optB88-vdW run on Mo2BC (Cmcm) finished: isotropic modulus of rigidity = 178 GPa, orientation-averaged Young's modulus = 449 GPa, Poisson coefficient ν in the isotropic approximation = 0.261, C11 = 516 GPa, C12 = 206 GPa, C13 = 212 GPa; vs experimental value: Young's modulus = 460 GPa (orthorhombic)
DFT-r2SCAN run on paraelectric SbSI (Pnma) finished: isotropic modulus of rigidity = 8.06 GPa, orientation-averaged Young's modulus = 20.4 GPa, Poisson coefficient ν in the isotropic approximation = 0.265, C11 = 20.0 GPa, C12 = 5.6 GPa, C33 = 22.2 GPa
revPBE+D3 run on cubic BaZrO3 (Pm-3m, No. 221) finished: isotropic modulus of rigidity = 95.0 GPa, orientation-averaged Young's modulus = 236 GPa, Poisson coefficient ν in the isotropic approximation = 0.241, C11 = 302 GPa, C12 = 76.6 GPa, C13 = 76.6 GPa; vs experimental value: shear modulus = 97.2 GPa (polycrystal, 96% dense, 298 K), Young's modulus = 240.5 GPa (polycrystal, 96% dense, 298 K), Poisson's ratio = 0.237 (polycrystal, 96% dense, 298 K)
HSE06+D3 run on CoP (Pnma) finished: isotropic modulus of rigidity = 136 GPa, orientation-averaged Young's modulus = 342 GPa, Poisson coefficient ν in the isotropic approximation = 0.252, C11 = 446 GPa, C12 = 150 GPa, C13 = 116 GPa